Computed values

compound; symmetry; case; functional; remark; cell volume per atom [Å³ per atom]; lab value
9R-zinc sulfide; -; -; r²SCAN; -; 20; ZnS (P63mc): volume = 19.81 Å³/atom (diffraction)
CaRu2BPb2; P4/mmm; -; GGA-PBEsol; -; 19; -
Cu12In3Sn; #123; -; HSEsol; -; 14; -
KNa2YCl6; #146; biaxial ε_∥ = +1.5%, (0001) plane; r²SCAN; -; 28; -
AuAgZn2; Fm-3m; -; GGA-PBEsol; -; 15; volume = 15.60 Å³/atom (diffraction)
ScMn3Cu12; #123; -; GGA-PBEsol; not the ground state; 13; -
thortveitite-type scandium disilicate; -; -; SevenNet-l3i5 (machine-learned potential); -; 12; volume = 11.47 Å³/atom (diffraction)
Sr2Si3O8; #12; -; HSE; -; 11; -